First-principles data

formula & symmetry & system & expt. & theory & result \\
\hline
Mg2CuAlTe4 (magnesium copper aluminum telluride) & I-42m & - & - & PBEsol & calculated minimum direct energy gap 1.436 eV \\
InGaS3 (indium gallium sulfide) & P61 & uniaxial ε_[0001] = -4.5%, ε_⊥ = 0 & unstrained InGaS3 (P61): band gap = 2.73 eV (imaging spectroscopic ellipsometry) & WC & calculated minimum direct energy gap 2.139 eV \\
monoclinic BaBiO3 & C2/m & pressure: 6 GPa & - & HSE06 & calculated minimum direct energy gap 2.103 eV \\
Ag2HfSO6 & Fm-3m & - & - & HSE06 & calculated minimum direct energy gap 4.342 eV; harmonic average of the effective mass of holes over crystal directions 2.381 m_e \\